Computed values

| crystal | space group | system | observed | theory | result |
|---|---|---|---|---|---|
| orthorhombic Sb2Se3 | Pnma | - | formation enthalpy -127.7 kJ/mol (298 K) | optB88-vdW | ΔHf -0.26 eV per atom |
| YAP (yttrium orthoaluminate) | - | - | electronic permittivity 3.7 (orthorhombic distorted perovskite (Pbnm), single crystal, along c, 300 K, spectroscopic ellipsometry) | BLYP | electronic dielectric constant 4.02 |
| trigonal Pt2Al3 | #164 | - | a = 4.208, c = 5.172 Å (Ni2Al3 type) | PBE+D3 | a-axis lattice constant 4.193 angstrom; unit cell dimension c 5.186 angstrom |
| double perovskite Sr2CaWO6 | #14 | on the r2SCAN structure | band gap 3.6 eV (powder, diffuse reflectance) | HSE06 with spin-orbit coupling | computed lowest direct bandgap 4.65 eV |
| tetragonal BiOBr | P4/nmm | - | band gap 2.87 eV | revPBE+D3 | computed electronic band gap 2.21 eV |
| KBO2 | R-3c | - | volume 14.37 Å³/atom (diffraction) | BLYP | V/N 15.5 Å³/atom |
| spinel zinc gallate | #227 | - | - | DFT-HSE06 | elastic constant C33 271 GPa; elastic constant C44 121 GPa; elastic constant C66 121 GPa |
| CsCl-type ammonium chloride | #215 | - | - | HSEsol | elastic constant C33 48.9 GPa; elastic constant C44 14.0 GPa; elastic constant C66 14.0 GPa |
| monoclinic CuHg(SeO3)2 | #14 | - | - | DFT (LDA) | ΔHf -0.88 eV per atom |
| B2 ScPt | Pm-3m | - | volume 17.48 Å³/atom (diffraction) | rVV10 | V/N 18.4 Å³/atom |
| tetragonal Cs2Hg6S7 | #102 | - | volume 27.62 Å³/atom (215 K, diffraction) | r²SCAN+rVV10 | V/N 27.3 Å³/atom |
| L12 ZrRh3 | - | - | volume 15.06 Å³/atom (diffraction) | DFT-r2SCAN | V/N 15.2 Å³/atom |